Simulation summary

* CoSi2 (cobalt disilicide) [P6/mmm, No. 191]: r²SCAN (remark: doubtful: it includes the strain energy of another functional's geometry) ΔHf 0.47 eV per atom; vs observed: CoSi2 (Fm-3m): formation enthalpy -102.8 kJ/mol
* Co2Ni3Si10 [C2/m]: PBE unit-cell edge length a 12.64 Å, lattice parameter b 3.808 Å, cell length c 9.344 Å, density 4.881 g/cc, average nearest-neighbor distance 2.316 Å, conventional-cell β 119.6 deg
* ordered NiSi0.25Ge0.75 [Pm, No. 6], -1.5% biaxial strain in the (010) plane: PBEsol unit-cell edge length a 5.200 Å, lattice parameter b 3.474 Å, cell length c 5.609 Å, density 7.878 g/cc, average nearest-neighbor distance 2.302 Å, smallest first-neighbour distance of silicon 2.254 Å
* ordered MgS0.25Se0.75 [Cm, No. 8], Cm order with 42% unlike pairs: HSE06@PBE computed bandgap 3.70 eV
* CdHgBeTe3 [P3m1, No. 156], +1.5% uniaxial strain along [1-100]: RPBE computed bandgap 0.62 eV
* Sc2Ge2Te5 [P-3m1], +1% biaxial strain in the (11-20) plane: r2SCAN+rVV10 unit-cell edge length a 4.198 Å, cell length c 17.26 Å, density 5.545 g/cc, average nearest-neighbor distance 2.912 Å, smallest first-neighbour distance of scandium 2.842 Å, d_max from Sc to its first coordination shell 3.104 Å
* Ga4Al2P5As [Cm, No. 8], +2% biaxial strain in the (001) plane: PET-MAD-S 1.6 (machine-learned potential) strain energy 7.232 meV/atom, half-trace of the in-plane stress tensor (compression negative) 2.781 GPa
* MgO2 (magnesium peroxide) [R-3m, No. 166]: HSE06@PBE computed smallest valence-to-conduction band gap at the same k-point 4.553 eV; vs observed: MgO2 (Pa-3): optical gap 4.41 eV (nanostructure, UV-Vis absorption)
* Bi2InSbTe6, sheet: PBE computed bandgap 0.59 eV
* Ti2CN [Pmmn, No. 59], +1.6% uniaxial strain along [100]: SCAN computed bandgap 0.00 eV
* Pb2SnTiO6 [Imm2]: mBJ hole effective mass (harmonic mean over directions) 0.750 m₀
* SnSb2Te4, sheet: r²SCAN conduction band minimum below the vacuum level 4.06 eV
* TaNb2CN2 [Imm2], +1% biaxial strain in the (010) plane: PBE unit-cell edge length a 3.160 Å, lattice parameter b 4.387 Å, cell length c 9.714 Å, density 10.03 g/cc, average nearest-neighbor distance 2.178 Å, smallest first-neighbour distance of nitrogen 2.200 Å
* TiMoN2 [P-6m2, No. 187]: PBEsol (remark: without LO-TO splitting) maximum zone-center phonon frequency (no LO-TO splitting) 650 cm⁻¹
* PtBrCl [Cc, No. 9]: rev-vdW-DF2 average electron effective mass 0.60 m₀
* Cd5ZnTe6 [R3, No. 146]: WC computed bandgap 0.80 eV
* InGa2BN4 [P3m1, No. 156], at 8 GPa: GFN1-xTB (tight binding) volume 11.3 Å^3/atom
* TaMo3CN [Cm, No. 8], +2.25% biaxial strain in the (001) plane, other dimensions held: LDA D(E) averaged from about 0.2 eV below to about 0.2 eV above EF 0.600 states/eV per atom
* Na4Br3Cl [Pm-3m], at 1 GPa: PBEsol volume 24.2 Å^3/atom
* PtMnSb [I-4m2, No. 119]: vdW-DF-cx (remark: not the ground state) total magnetic moment per atom 0.00 μ_B/atom; vs observed: PtMnSb (C1b, F-43m): saturation moment per atom 1.38 μB (0 K, slowly cooled from 850 C, ordered)
* ZrSnS3Se [P3m1], at 1.5 GPa: PBE+D3(BJ) relative change in volume ΔV/V0 -3.901 %
* LuNbO4 (lutetium niobate) [P2_1, No. 4]: MACE-MPA-0 (machine-learned potential) (remark: without LO-TO splitting) maximum zone-center phonon frequency (no LO-TO splitting) 733 cm⁻¹
* GeWO5 [Pm, No. 6]: PBE0 computed bandgap 3.06 eV
* Ga3AlN3P [P3m1]: r2SCAN+D3(BJ) D(E) averaged from about 0.2 eV below to about 0.2 eV above EF 0.055 states/eV per atom